Q: What does optB88-vdW give for CrVTe4 (Pnma)?
A: The ΔEf is -0.23 eV per atom.

Task: estimate the r²SCAN+rVV10 result for Bi3Sn2Sc (P-3m1).
Answer: ΔEf -0.10 eV per atom

Task: estimate the r²SCAN result for AuPdZrYBa (I4/mmm).
Answer: ΔEf -0.65 eV per atom

Task: estimate the r²SCAN result for Y2Sr2Se5 (Pnnm).
Answer: ΔEf -2.28 eV per atom

Task: estimate the r²SCAN result for MnFeAl2 (P4/mmm) (no spin).
Answer: ΔEf 0.05 eV per atom

Task: estimate the r²SCAN result for MgF2 (P-62m).
Answer: ΔEf -3.59 eV per atom
In the lab, MgF2 (P42/mnm) shows a formation enthalpy of -1124 kJ/mol (298 K, experimental value from the JANAF tables).

Q: What does r²SCAN give for Mn2FeB4 (Pmmm)?
A: The ΔEf is -0.34 eV per atom.

Q: What does HSE give for VBO4 (I-4)?
A: The ΔEf is -2.42 eV per atom.

Q: What does r²SCAN+rVV10 give for Al3NTe3 (Cm)?
A: The ΔEf is -0.75 eV per atom.

Q: What does r²SCAN give for Nb3GaN6 (R3)?
A: The ΔEf is -0.80 eV per atom.

Task: estimate the r²SCAN result for Ag2FeMg (Pmma).
Answer: ΔEf -0.04 eV per atom

Q: What does HSE give for CsScO2 (Cmce)?
A: The ΔEf is -2.72 eV per atom.

Task: estimate the r²SCAN+rVV10 result for NbYF6 (P21/m).
Answer: ΔEf -3.78 eV per atom

Task: estimate the r²SCAN result for NbTi2Zr (P6/mmm).
Answer: ΔEf 0.11 eV per atom

Q: What does r²SCAN give for Ni7La12 (Im-3)?
A: The ΔEf is -0.18 eV per atom.

Task: estimate the r²SCAN+rVV10 result for FeBaTe3 (Aea2).
Answer: ΔEf -0.83 eV per atom